Simulation summary

Q: What does DFT-PBEsol give for AlCo$_2$Ga (Fm$\bar{3}$m) (remark: without LO-TO splitting)?
A: The highest zone-center phonon is 342 cm⁻¹.

Q: What does DFT-PBEsol give for Na2LiTaS4 (P-42m) (remark: without LO-TO splitting)?
A: The highest zone-center phonon is 443 cm⁻¹.

Task: estimate the DFT-PBEsol result for Ag$_2$CdSnTe$_4$ (I$\bar{4}$2m) (remark: without LO-TO splitting).
Answer: highest zone-center phonon 179 cm⁻¹

Q: What does DFT (r2SCAN) give for ZrNi$_6$Al (P4/mmm) (pressure: 16 GPa) (remark: without LO-TO splitting)?
A: The highest zone-center phonon is 384 cm⁻¹.

Q: What does hybrid DFT (HSE06) give for BeCu$_2$Cl$_4$ (I$\bar{4}$2m) (pressure: 8 GPa) (remark: without LO-TO splitting)?
A: The highest zone-center phonon is 598 cm⁻¹.

Task: estimate the DFT-PBEsol result for TlMnF$_6$ (R$\bar{3}$) (remark: without LO-TO splitting).
Answer: highest zone-center phonon 535 cm⁻¹

Q: What does DFT (r2SCAN) give for Cs4BeBi2 (R-3m) (remark: without LO-TO splitting)?
A: The highest zone-center phonon is 654 cm⁻¹.

Q: What does DFT-PBEsol give for Ti$_6$GaC (R$\bar{3}$) (remark: without LO-TO splitting)?
A: The highest zone-center phonon is 660 cm⁻¹.

Q: What does DFT (r2SCAN) give for HfCoCuSi$_2$ (I$\bar{4}$m2) (remark: without LO-TO splitting)?
A: The highest zone-center phonon is 514 cm⁻¹.

Task: estimate the HSE06+D3 result for orthorhombic Sb$_2$Se$_3$ ([001] axis strained uniaxially by -2%) (remark: without LO-TO splitting).
Answer: highest zone-center phonon 240 cm⁻¹
When unstrained Sb2Se3 (orthorhombic Pbnm, Pnma) is measured, the highest zone-centre phonon is 213.3 cm⁻¹ (single crystal, Raman spectroscopy).

Task: estimate the hybrid DFT (HSE06) result for AgBiOSe (P4/nmm) (remark: without LO-TO splitting).
Answer: highest zone-center phonon 419 cm⁻¹

Q: What does rVV10 give for ZrTaSnS$_6$ (P3m1) (pressure: 1 GPa) (remark: without LO-TO splitting)?
A: The highest zone-center phonon is 355 cm⁻¹.

Q: What does PET-OMat-S (machine-learned potential) give for YSH (P6$_3$/mmc) ((11$\bar{2}$0) biaxial strain, ε$_∥$ = +2%, ε$_⊥$ = 0) (remark: without LO-TO splitting)?
A: The highest zone-center phonon is 1121 cm⁻¹.

Task: estimate the DFT (r2SCAN) result for Mg$_5$AsP$_7$ (Cm) (remark: without LO-TO splitting).
Answer: highest zone-center phonon 506 cm⁻¹

Task: estimate the DFT (LDA) result for PdAs$_2$ (C2/c) (remark: without LO-TO splitting).
Answer: highest zone-center phonon 278 cm⁻¹

Task: estimate the hybrid DFT (HSE06) result for La$_2$CSe (P6$_3$/mmc) (remark: without LO-TO splitting).
Answer: highest zone-center phonon 473 cm⁻¹

Task: estimate the hybrid DFT (HSE06) result for InAl$_5$AsSb$_5$ (P3m1) (remark: without LO-TO splitting).
Answer: highest zone-center phonon 363 cm⁻¹

Task: estimate the HSE06+D3(BJ) result for ZrTiS6 (Pm) (remark: without LO-TO splitting).
Answer: highest zone-center phonon 592 cm⁻¹

Task: estimate the DFT (r2SCAN) result for TaNbV$_3$ (Cm) (remark: without LO-TO splitting).
Answer: highest zone-center phonon 226 cm⁻¹

Q: What does DFT (r2SCAN) give for In2Al3Sb5 (I-4m2) (at 1 GPa) (remark: without LO-TO splitting)?
A: The highest zone-center phonon is 332 cm⁻¹.

Task: estimate the SevenNet-0 (machine-learned potential) result for V$_5$Fe (Cmmm) (remark: without LO-TO splitting).
Answer: highest zone-center phonon 265 cm⁻¹

Task: estimate the rVV10 result for WNbS2Se2 (R3m) (remark: without LO-TO splitting).
Answer: highest zone-center phonon 385 cm⁻¹

Q: What does DFT (r2SCAN) give for eta-AuSn4 (Ccce) (+1.6% uniaxial strain along [001], other dimensions held) (remark: without LO-TO splitting)?
A: The highest zone-center phonon is 130 cm⁻¹.

Task: estimate the BLYP result for Ba2MgTe2Cl2 (I4/mmm) (remark: without LO-TO splitting).
Answer: highest zone-center phonon 188 cm⁻¹